First-principles data

ZnF2 in Pbcn was studied in PBEsol, where its unit-cell parameter a equals 4.677 Å, its cell length b equals 5.678 Å, its cell length c equals 5.149 Å, its crystallographic density D_x equals 5.021 g/cm^3 and its mean nearest-neighbor separation equals 1.998 Å. When ZnF2 (tetragonal, P42/mnm) is measured, the density is 4.9 g/cm³.
P6TeSe5 in #156 was studied in PBE+D3(BJ), where its calculated energy gap equals 0.00 eV.
WPt3 in #139 (-2.25% biaxial strain in the (001) plane) was studied in EAM (force field), where its strain-induced change in total energy equals 5.725 meV per atom and its mean in-plane stress (negative in compression) equals -2.709 GPa.
Within PBE+D3(BJ), Tl2Al2SSe3 in #156 is found to have a unit-cell parameter a of 3.868 Å, a cell length c of 16.15 Å, a crystallographic density D_x of 5.806 g/cm^3, a mean nearest-neighbor separation of 2.555 Å, a shortest Al–neighbor distance in the first coordination shell of 2.476 Å and a distance from Al to its farthest first-shell neighbor of 2.643 Å.
Within r2SCAN+D3(BJ), SnMgO2 in #99 is found to have an atomic volume of 17.2 Å³ per atom.
Within PBEsol, rock-salt zirconium(III) nitride in #225 is found to have a second-order elastic constant C44 of 120.4 GPa, a ν_VRH of 0.255, an isotropic aggregate V_P of 8.061 km/s, an aggregate shear-wave velocity V_S of 4.620 km/s and an elastic Debye temperature θ_D of 671.0 K. When it is measured, the C44 is 138 GPa (295 K, neutron scattering), the Poisson's ratio is 0.25 and the Debye temperature is 515 K (calorimetric).
Within HSE06@PBE, PbCaZrSnO6 in F-43m is found to have a calculated minimum vertical band gap of 4.830 eV.
Within PBE, an ultrathin sheet of CdMnCl4 is found to have a maximum local spin moment of 4.469 μ_B.
HfSSe in #156 (-1.5% biaxial strain in the (0001) plane) was studied in PBE+D3(BJ), where its unit-cell parameter a equals 3.605 Å, its cell length c equals 5.946 Å, its crystallographic density D_x equals 7.184 g/cm^3, its mean nearest-neighbor separation equals 2.572 Å, its shortest Hf–neighbor distance in the first coordination shell equals 2.529 Å and its distance from Hf to its farthest first-shell neighbor equals 2.659 Å.
K4PtNiH4 in #123 (-1% uniaxial strain along [110]) was studied in PBEsol, where its strain-induced change in total energy equals 0.309 meV per atom and its applied uniaxial stress (σ > 0 for tension) equals -0.429 GPa.
Within r2SCAN, an ultrathin sheet of Ge2S2TeSe (+0.8% biaxial strain in its plane) (remark: doubtful) is found to have a WF of 4.92 eV.
Within r2SCAN, Si11GeN16 in #1 (+1% uniaxial strain along [001]) is found to have a calculated minimum vertical band gap of 5.005 eV.
Within PBEsol, Li3Ti8O16 in #115 is found to have an atomic volume of 10.8 Å³ per atom.
Within r2SCAN, MgCd2Se3 in #36 (on the lattice of MgCd2S3) is found to have a mean nearest-neighbor separation of 2.482 Å and an average Se-site bond length (4 nearest neighbors) of 2.515 Å.
SnSiC2 in #156 (P3m1 order with 38% unlike pairs) was studied in PBE+D3 (remark: doubtful: it includes the strain energy of another functional's geometry), where its formation energy equals 0.40 eV/atom.
BaSrZr2O6 in #123 was studied in PBE, where its calculated energy gap equals 3.25 eV.